Calculated properties

According to DFT-r2SCAN, La₄In₂O (space group I4/mmm, #139) has a hyperbolic bandwidth of 0.00 eV, a metric chroma (C*) of 3, a lightness L* of 75, an a* of 3, a b* (yellowness/blueness) of 2 and a smallest principal plasma frequency ħω_p of 1.50 eV.
At the DFT-r2SCAN level, ScNiIrSi3 (space group I4/mmm) shows a theoretical density of 7.02 g/cm^3, an E_compound − E_competing phases of 37 meV atom⁻¹, a cohesive energy of 5.75 eV/atom and a total density of states (TDOS) at EF of 0.34 per eV per atom.
At the DFT-r2SCAN level, CaReN₃ (space group C2/c, #15) shows a conduction-band density of states effective mass of 4.02 m_0, a hole DOS mass of 3.17 m_0, a minimum energy separation to the next conduction band for states near the CBM of 0.01 eV, a smallest principal value of the conduction-band effective mass tensor of 1.42 m_0, an electron effective mass in the heaviest direction of 4.45 m_0 and an energy separation between the CBM and the opposite-spin conduction band edge of 0.00 eV.
At the Meep, on r2SCAN+U with the gap of HSE06 level, Ni₅O₈ (space group R-3m, #166) shows a wire-grid PER at 365 nm of 25.8 dB and a TM transmittance of the wire-grid polarizer at 365 nm of 66 %.
According to DFT-r2SCAN, Co3Ga7 (space group Im-3m) has a calculated energy band gap of 0.00 eV.
According to DFT-r2SCAN, Ti3NbC4 (space group Cmmm) has a √⟨v_F²⟩ of 6.71 10⁵ m/s, an unscreened plasma frequency along a of 5.14 eV, an ωp,b of 5.19 eV and a c-axis plasma frequency of 5.11 eV.
At the Boltzmann equation in r2SCAN level, Sr2La2MgTi3O12 (space group P1) shows a relative coherence contribution to the lattice thermal conductivity at 300 K (BTE, r2SCAN) of 41.47 %, a r2SCAN anisotropy ratio (max/min) of the lattice thermal conductivity κL at 300 K of 1.21, a κ_lat along the lowest-conductivity axis (T = 300 K, r²SCAN) of 2.19 W m⁻¹ K⁻¹, a mean phonon Γ/ω (r2SCAN, 300 K) of 4.5 % and a Tr(κL)/3 at 300 K from DFT (r2SCAN) and the Boltzmann transport equation of 2.42 W m⁻¹ K⁻¹.
According to r2SCAN+rVV10, a (100)-oriented Cs₂PdAs₂ surface (space group Cmcm, #63) has a surface energy per unit area of 0.44 J m⁻².
According to DFT-r2SCAN, Ti2CuSi2 (space group C2/m) has an atomic volume of 14.2 Å³ per atom.
According to DFT-r2SCAN, β-NaFeO2-type LiGaS₂ has an atomic volume of 20.1 Å³ per atom. Experimentally, it has a volume of 19.90 Å³/atom (diffraction).
According to DFT-r2SCAN, the (101) surface of YMn4In4Al4 (space group I4/mmm) has a surface energy per unit area of 1.12 J m⁻².
At the DFT-r2SCAN level, Ra₃WO₆ (space group Fm-3m, #225) shows a calculated energy band gap of 3.06 eV.